Calculations on CoFeB₂ in Pmn2₁, No. 31 with PET-OMat-S (machine-learned potential) yield a formation energy of -0.36 eV per atom.

Calculations on AlGaInAs₃(010) in Imm2, No. 44 (4.1 Å thick film) with PBEsol yield an ionization potential of 5.23 eV.

Calculations on InYN₂ in P3m1, No. 156 with PBEsol yield a mean electron effective mass of 0.13 electron masses.

Calculations on Fe2CoNiB4 in Pm with LDA yield a lattice constant a of 3.879 Å, a lattice constant b of 3.005 Å, a lattice constant c of 5.131 Å and a β of the conventional cell of 90.63 °.

With MACE-MPA-0 (machine-learned potential), we obtain for NbTaY₂O₈ in Immm, No. 71 an elastic Debye temperature of 488.1 K.

With r2SCAN+D3(BJ), we obtain for WS₃ in P4/ncc, No. 130 a calculated band gap of 1.07 eV.

With PBE, we obtain for V_P⁰ in Ni₂LaP₂ in I4/mmm, No. 139 (simulation box of 25 atoms) a mean outward shift of the defect site's first shell of neighbours of 0.276 Å and a largest shift of a host atom of 0.346 Å.

With PW91, we obtain for Li₂O(110) in Fm3̄m, No. 225 (8.2 Å thick film) an electron affinity of 1.52 eV.

Calculations on the (001) surface of GeSiN2O in P21 (9.6 Å film) with PW91 yield an electron affinity of 3.86 eV.

Calculations on In₂PAs(112̄0) in P3m1, No. 156 (4.3 Å thick film) with PBE yield a mean distance to the nearest neighbour of 2.540 Å, a distance between the film's outermost nuclei of 2.806 Å and a shortest distance between two atoms of 2.509 Å.

With HSE06, we obtain for Al₃Ga₂PSb₄(112̄0) in R3m, No. 160 (8.5 Å thick film) an electron affinity of 3.86 eV.

Calculations on PdAg₃ in Pm3̄m, No. 221 with MACE-MPA-0 (machine-learned potential) yield a shear modulus (Hill average) of 36.32 GPa, a Young's modulus (Hill average) of 97.22 GPa, a highest zone-centre vibration of the computed cell of 162.1 cm⁻¹, an energy of mixing from Ag and Pd in the Fm-3m structure of -60.02 meV/atom, a Poisson's ratio (Hill average) of 0.338 and a longitudinal speed of sound in a polycrystal of 3.789 km/s.

Calculations on AgLi(101̄0) in P6₃/mmc, No. 194 (5.1 Å thick film) with revPBE (remark: doubtful: it includes the strain energy of another functional's geometry) yield a surface energy of 0.55 J/m².

Calculations on fergusonite NbYO₄ in C2/c, No. 15 with HSE06@PBE yield a calculated smallest direct gap of 5.755 eV. When it is measured, the band gap is 4.56 eV (monoclinic fergusonite, powder, 300 K, diffuse reflectance).

Calculations on Ge₃Si₃N₈ in P6̄, No. 174 with PET-OMat-S+D3(BJ) (machine-learned potential) yield a bulk modulus of 202 GPa.

Calculations on an atomically thin sheet of GaS with PBE+D3 yield an ionization potential of 6.16 eV.